MACE-MPA-0 (machine-learned potential) run on Al2Co2SiGe (Imma, No. 74) finished: volume = 13.8 Å³/atom
DFT-PBEsol run on magnesium mercury oxide Mg2HgO3 (Pmmm, No. 47) finished: volume = 11.4 Å³/atom
HSE06+D3(BJ) run on Ca2PbBr6 (C2/m), -1.2% biaxial strain in the (001) plane finished: volume = 31.9 Å³/atom
DFT-r2SCAN run on titanium monoaluminide (Fd-3m, No. 227) finished: volume = 16.4 Å³/atom
DFT-r2SCAN run on CuBSe2 (C2/m, No. 12) finished: volume = 18.6 Å³/atom
PET-MAD-S 1.6 (machine-learned potential) run on Zn4STe3 (Pmm2) finished: volume = 26.1 Å³/atom
DFT-PBEsol run on SnGe5C2 (Cmm2, No. 35), under 2 GPa pressure (remark: doubtful: the cell's symmetry or starting geometry may have kept it from a lower structure) finished: volume = 17.6 Å³/atom
DFT-HSE06 run on ZnNiCoFeN (Pmmm, No. 47) finished: volume = 10.9 Å³/atom
DFT (LDA) run on Al2PAs (P3m1) finished: volume = 21.2 Å³/atom
PET-OMat-S (machine-learned potential) run on zirconium gold arsenide Zr2AuAs4 (P-4m2, No. 115) finished: volume = 19.9 Å³/atom
DFT-PBEsol run on intermetallic Ta2RuAl3 (R-3m, No. 166) finished: volume = 15.1 Å³/atom
DFT-PBEsol run on terbium ruthenium boride TbRu2B2 (I4/mmm, No. 139), uniaxial strain ∥ [110]: -1.5% finished: volume = 13.7 Å³/atom
optPBE-vdW run on intermetallic TiWNiAl (F-43m, No. 216) finished: volume = 14.5 Å³/atom
PET-OMat-S (machine-learned potential) run on intermetallic Ca2NiPd (Immm, No. 71) finished: volume = 21.1 Å³/atom
rVV10 run on Pt2V2S6TeSe (Cm, No. 8) finished: volume = 20.2 Å³/atom
r²SCAN+D3(BJ) run on ZrHf2S4Se2 (Cm, No. 8) finished: volume = 23.5 Å³/atom
GFN1-xTB (tight binding) run on titanium molybdenum sulfide TiMoS4 (R3m, No. 160), uniaxial strain ∥ [1-100]: -1.6% (remark: doubtful: it relaxed to a cell whose proportions differ from the given one's by over 8%) finished: volume = 17.3 Å³/atom
DFT (LDA) run on strontium tantalum oxide SrTaO3 (P4/mbm, No. 127) finished: volume = 12.6 Å³/atom
rMS-RPBEl run on intermetallic Mg3ZnCd (Imm2, No. 44), under 2 GPa pressure finished: volume = 20.5 Å³/atom
DFT-r2SCAN run on scandium(III) nitride (R3m, No. 160) finished: volume = 14.4 Å³/atom [measured: ScN (Fm-3m): volume 10.94 Å³/atom (diffraction)]
HSE06+D3(BJ) run on TiSn2S2Se4 (P-3m1, No. 164), -1.5% (0001) biaxial strain finished: volume = 22.0 Å³/atom
DFT (LDA) run on Ge7Si (Cm, No. 8) finished: volume = 22.0 Å³/atom
PET-MAD-S 1.6 (machine-learned potential) run on silver copper gold antimonide Ag4CuAu3Sb4 (I-42m, No. 121) finished: volume = 21.0 Å³/atom
DFT-r2SCAN run on Pb3CdSe2STe (Cm, No. 8) finished: volume = 31.9 Å³/atom